compound & symmetry & functional & net magnetic moment [μB per atom] & lab value \\
\hline
V$_{2}$O$_{3}$ & Ia-3, cubic & AM05 & 0.8 & - \\
TiCo$_{2}$Al & P4/mmm, tetragonal & DFT-PBEsol & 0.2 & TiCo2Al (Fm-3m): saturation moment per atom = 0.185 μB \\